- GaB3N4 (Imm2): r2SCAN+D3(BJ) volume per atom 10.4 Å³/atom
- rock salt InP (Fm-3m), uniaxial strain ε = +1.6% along [110]: GFN1-xTB (tight binding) volume per atom 20.2 Å³/atom [experiment: unstrained InP (F-43m): volume = 25.41 Å³/atom (diffraction)]
- K2TiBr4I2 (C2/m), pressure: 1.5 GPa: HSE06 hybrid DFT volume per atom 32.3 Å³/atom
- Zr3GeO8 (I-42m), uniaxial strain ε = +0.8% along [001]: HSE06 hybrid DFT volume per atom 11.0 Å³/atom [experiment: unstrained Zr3GeO8 (I-42m): volume = 10.91 Å³/atom (diffraction)]